tetragonal ordered Sr0.5Ca0.5SnO3 [P4/mmm] / revTPSS / theoretical electronic band gap 1.80 eV
CuGe2Zn3O6 [P4mm], at 6 GPa / DFT (PBEsol) / theoretical electronic band gap 0.00 eV
monoclinic ordered In0.75Al0.25As [Cm], -0.5% equibiaxial strain in (001) / HSE06@PBE / theoretical electronic band gap 0.88 eV
tetragonal ordered Ge0.2Si0.8C [I-4m2], +1.6% equibiaxial strain in (001) / DFT (PBE) / theoretical electronic band gap 1.32 eV
monoclinic ordered BeZn0.5Cd0.5O2 [Pm], -1.5% strain along [100], no Poisson relaxation / DFT (PBEsol) / theoretical electronic band gap 1.45 eV
TaMoS4 [P-6m2], on the lattice of TaMoSe4 / r2SCAN+rVV10 / theoretical electronic band gap 0.00 eV
HgTiO3 [R-3c], +2% uniaxial strain along [1-100] / HSE03 / theoretical electronic band gap 2.49 eV
ZrHfO4 [I41/a] / PW91 / theoretical electronic band gap 4.30 eV
cubic Cs2SiF6 (cesium silicofluoride) [Fm-3m] / DFT (r2SCAN) / theoretical electronic band gap 8.09 eV
CdZnS2 [P-4m2] / DFT (PBEsol) / theoretical electronic band gap 1.38 eV
tetragonal Ga3P2Sb [I-4m2] / PW91 / theoretical electronic band gap 0.49 eV [experimental value: Ga3P2Sb (alloy, F-43m): band gap = 1.7 eV (film, spectroscopic ellipsometry)]
rhombohedral barium metatitanate / hybrid DFT (HSE06) / theoretical electronic band gap 3.75 eV [experimental value: BaTiO3 (P4mm): band gap = 3.1 eV (undoped, approximate)]
monoclinic HfGeSi [C2/c] / DFT (PBEsol) / theoretical electronic band gap 0.00 eV
monoclinic Ta3HfSi2Ge2 [Pm], at 3 GPa / WC / theoretical electronic band gap 0.00 eV
orthorhombic HfGeO4 (hafnium germanate) [Cmmm] / GW (G0W0@PBEsol) / theoretical electronic band gap 3.37 eV
trigonal CSi3O8 [P3m1] / hybrid DFT (HSE06) / theoretical electronic band gap 6.94 eV
monoclinic AlCuAg [C2/m] / DFT (r2SCAN) / theoretical electronic band gap 0.00 eV
trigonal Zn2Cd4S5Te [P3m1] / PBE0+D4 / theoretical electronic band gap 1.77 eV
ilmenite-type ZnSiO3 [R-3] / r2SCAN+SOC / theoretical electronic band gap 4.71 eV
trigonal InYN2 [P3m1] / PW91 / theoretical electronic band gap 1.24 eV
NaLiNb2S6 [R3] / PBE+D2 / theoretical electronic band gap 0.91 eV
alpha-diboron trioxide / DFT-LDA / theoretical electronic band gap 6.38 eV [experimental value: band gap = 9.0 eV (α, hexagonal)]
trigonal PbBr2 (plumbous bromide) [P-3m1] / GLLB-SC / theoretical electronic band gap 4.32 eV [experimental value: PbBr2 (Pnma): band gap = 4.1 eV (8 K, two-photon excitation spectroscopy)]
hexagonal ZrSiC2 [P63mc] / GW (G0W0@PBEsol) / theoretical electronic band gap 1.13 eV